DFT results

Compound & Symmetry & Case & Functional & Remark & Result & observed \\
\hline
cubic PuPd2 & #227 & - & SevenNet-0 (machine-learned potential) & - & atomic volume 20.9 A^3/atom & - \\
hexagonal Ti6PtGe2 (10-10) & #189 & t_film = 6.2 Å & r²SCAN & - & γ_surf 2.20 J m⁻² & - \\
trigonal TaNb2N3 & #164 & O_N defect (site 4 of 4), on 1 of 24 sublattice sites & r²SCAN & - & electronic density of states near the Fermi level (within about 0.4 eV) 0.156 states/eV per atom & - \\
rhombohedral Ga2Al2NP3 (11-20) & #160 & t_film = 9.2 Å & HISS & - & theoretical minimum direct band gap 2.540 eV & - \\
tetragonal GeSi3 (100) & #115 & 9.7 Å slab, dangling bonds saturated with H & HSEsol & - & theoretical bandgap energy 1.61 eV & - \\
zinc-blende MnSe & F-43m & - & GGA-PBEsol & - & atomic volume 24.6 A^3/atom & volume 24.64 Å³/atom (diffraction) \\
monoclinic Be3Se2S & #12 & - & LDA & doubtful & conduction-band effective mass 0.50 m0 & - \\
cubic TiTaNbIr & #216 & - & HSE06 & - & electronic density of states near the Fermi level (within about 0.2 eV) 0.687 states/eV per atom; average Fermi velocity 4.149 10⁵ m/s & - \\